With DFT-PBEsol, we obtain for TaNbN in P4/nmm, tetragonal a formation energy per atom of -0.85 eV per atom.

Calculations on Sr₂ZrTiO₆ in I4/m, tetragonal with r²SCAN+rVV10 (remark: doubtful: it includes the strain energy of another functional's geometry) yield a formation energy per atom of -3.61 eV per atom.

Calculations on ZnMn₂Se₄ in Fd3̄m, cubic with DFT-PBEsol yield a formation energy per atom of -0.44 eV per atom.

With PBE+D3(BJ), we obtain for MoSeTe in P21/m a formation energy per atom of -0.45 eV per atom.

Calculations on a sheet of Pd2Pt2Br7Cl with DFT (LDA) (remark: doubtful: it includes the strain energy of another functional's geometry) yield a formation energy per atom of -0.47 eV per atom.

With DFT-PBEsol, we obtain for Mg3SSe2 in I-4m2 a formation energy per atom of -1.28 eV per atom.

Calculations on TiNb₂CN₂ in Imm2, orthorhombic with optB88-vdW (remark: doubtful: it includes the strain energy of another functional's geometry) yield a formation energy per atom of -1.23 eV per atom.

Calculations on Ge₃Si₃N₈ in Pm, monoclinic with DFT (LDA) (remark: doubtful: it includes the strain energy of another functional's geometry) yield a formation energy per atom of -0.95 eV per atom.

With DFT-PBE, we obtain for Fe3CuCo4Mn4Ni4 in I4mm a formation energy per atom of -0.01 eV per atom.

Calculations on PbSn₄SeTe₄ in I4/mmm, tetragonal with DFT-PBEsol yield a formation energy per atom of -0.33 eV per atom.

Calculations on magnesium metasilicate in Imm2, orthorhombic with MS2 (remark: doubtful: it includes the strain energy of another functional's geometry) yield a formation energy per atom of -2.75 eV per atom. When MgSiO3 (α1) is measured, the formation enthalpy is -1548.9 kJ/mol (298 K).

With DFT (r2SCAN), we obtain for Hf₃ZrTi₂N₆ in C2/m, monoclinic a formation energy per atom of -1.96 eV per atom.

With revTPSS, we obtain for K₂AgBi in Cmcm, orthorhombic (remark: doubtful: it includes the strain energy of another functional's geometry) a formation energy per atom of -0.26 eV per atom.

Calculations on SnGe₃AsS₂Cl in Pm, monoclinic with PET-MAD-S 1.6 (machine-learned potential) (remark: doubtful: it includes the strain energy of another functional's geometry) yield a formation energy per atom of -0.20 eV per atom.

Calculations on In3GaPAs3 in Pmm2 with DFT (LDA) yield a formation energy per atom of -0.23 eV per atom.

With DFT (LDA), we obtain for Hf2N2ClBr in R3m (remark: doubtful: it includes the strain energy of another functional's geometry) a formation energy per atom of -2.15 eV per atom.

Calculations on Mo₃MnAl₂ in P4mm, tetragonal with MACE-MPA-0 (machine-learned potential) yield a formation energy per atom of -0.17 eV per atom.

With DFT-PBEsol, we obtain for Sn5Si3 in P-43m a formation energy per atom of 0.16 eV per atom.

With r²SCAN+D3(BJ), we obtain for HfPt2Se3S2Te in Cm a formation energy per atom of -0.75 eV per atom.

Calculations on tin difluoride in P4₁2₁2, tetragonal with SevenNet-0 (machine-learned potential) yield a formation energy per atom of -2.26 eV per atom. As measured, SnF2 (monoclinic, C2/c) has a formation enthalpy of -649 kJ/mol.

With DFT-PBEsol, we obtain for a 2D sheet of HfZrVSe₆ (remark: doubtful: it includes the strain energy of another functional's geometry) a formation energy per atom of -1.04 eV per atom.

Calculations on CuInHfO₄ in Imma, orthorhombic with DFT (r2SCAN) (remark: doubtful: a reported test of magnetic order or of stability may not show what is said of it) yield a formation energy per atom of -2.26 eV per atom.

With SevenNet-l3i5+D3(BJ) (machine-learned potential), we obtain for BaSr₃F₄Cl₄ in I4mm, tetragonal a formation energy per atom of -3.42 eV per atom.

Calculations on Pt₂Al₃ in P3̄m1, trigonal with PET-OMat-S (machine-learned potential) yield a formation energy per atom of -1.00 eV per atom. Measurements on it find a formation enthalpy of -475 kJ/mol (quoted from the de Boer and Pretorius compilations).